| Compound | Space group | System | expt. | Functional | Cell volume per atom [Å³/atom] |
|---|---|---|---|---|---|
| monoclinic CrNbMo$_2$W$_2$C$_6$ | Cm, no. 8 | -3.6% biaxial strain in the (001) plane | - | hybrid DFT (HSE06) | 9.6 |
| ZnLuAlS4 | I-4 | - | - | DFT-LDA | 19.7 |
| VPt7 | Fm-3m | at 4 GPa | - | DFT (r2SCAN) | 14.9 |
| rock-salt SnS | Fm-3m | - | volume 24.39 Å³/atom (diffraction) | DFT-LDA | 23.0 |
| monoclinic GaIn$_4$Sb$_2$As$_3$ | Cm, no. 8 | - | - | DFT (r2SCAN) | 29.8 |
| Hf3Co6B3Si2Ge | Fmm2 | -1.5% biaxial strain in the (001) plane | - | hybrid DFT (HSE06) | 11.4 |
| KNaSrCaI6 | R3 | - | - | DFT (r2SCAN) | 43.9 |
| rhombohedral MgSnPb$_3$Te$_5$ | R3m, no. 160 | -2% uniaxial strain along [11-20] | - | PET-OMAD-S (machine-learned potential) | 31.2 |